When undoped Ti2Sr3O7 (I4/mmm) is measured, the band gap is 3.14 eV (powder, UV-visible diffuse reflectance). Ba incorporated on the Sr sublattice (BaSr) (12-fold site) in Ruddlesden–Popper Ti2Sr3O7 (I4/mmm) (sublattice concentration 1/6) was studied in HSE, where its computed widest gap near the Fermi level equals 3.377 eV and its computed gap between filled and empty levels equals 3.377 eV.
A neutral Pd-on-Cu antisite (site 3 of 4) in PdAu2Cu4Sn5 (P3m1) (36-atom cell, from the pure elements) was studied in GGA-PBEsol, where its formation energy equals -0.35 eV.
Sn incorporated on the Ga sublattice (SnGa) in MAX-phase GaTi2N (sublattice concentration 1/8) was studied in r2SCAN+rVV10, where its substitution energy equals 0.40 eV.
Experimentally, CdF2 (Fm-3m) has an ionisation energy of 11.7 eV (photoemission threshold, UPS). CdF2(110) surface (P4_2/mnm) (18.1 Å thick layer) was studied in r²SCAN, where its ionization energy equals 8.27 eV.
RhIrBaB2(100) surface (I-4m2) (3.9 Å thick layer) was studied in LDA (remark: doubtful), where its density of states within about 0.2 eV of the Fermi level equals 0.596 states/eV per atom.
Within MACE-MPA-0 (machine-learned potential), Cd4Rb4O2Se3S (P1) is found to have a bulk modulus of 22 GPa.
A neutral N vacancy in Ba2AuN2 (P-1) (30-atom cell) was studied in AM05, where its density of states within about 0.4 eV of the Fermi level equals 0.498 states/eV per atom.
When Ni3Ge (Pm-3m) is measured, a = 3.56 Å (L1_2). L12 Ni3Ge (Pm-3m) was studied in r²SCAN, where its lattice constant a equals 3.534 Å, its density equals 9.356 g/cm³, its mean distance to the nearest neighbour equals 2.499 Å and its shortest distance between two atoms equals 2.499 Å.